Computed values

With r²SCAN, we obtain for WC [P63mc] an atomic volume of 12.7 Å3/atom. Experimentally, WC (P-6m2) has a volume of 10.32 Å³/atom (diffraction).